PET-OMAD-S (machine-learned potential) run on TaW2 [I4/mmm] finished: volume = 16.3 Å^3/atom
HSE06@PBE run on zinc telluride, uniaxially strained by +3% along [111] finished: theoretical Eg = 2.00 eV [experimental value: unstrained ZnTe (sphalerite, F-43m): band gap = 2.25 eV (at Γ)]
DFT (LDA) run on HgF2 [Fm-3m] finished: volume = 13.6 Å^3/atom [experimental value: volume = 14.17 Å³/atom (diffraction)]
DFT-PBEsol run on tetragonal lanthanum dicarbide finished: bulk modulus = 102 GPa [experimental value: bulk modulus = 76.3 GPa (tetragonal CaC2-type, 300 K, synchrotron powder XRD in diamond anvil cell)]
DFT-PBE run on rock-salt cesium hydride [Fm-3m] finished: theoretical Eg = 2.36 eV [experimental value: band gap = 4.4 eV (at zero pressure)]
DFT-PBE run on BeZnS2 [P3m1], -1.5% biaxial strain in the (0001) plane finished: ΔE vs. the undeformed cell = 4.592 meV/atom, mean in-plane stress (negative in compression) = -2.645 GPa
DFT-PBEsol run on Al2InP2As [I-4m2], -3% (001) biaxial strain finished: volume = 22.1 Å^3/atom
DFT-PBEsol run on Cs2AgBiCl6 double perovskite [Fm-3m] finished: volume = 30.4 Å^3/atom [experimental value: volume = 31.43 Å³/atom (293 K, diffraction)]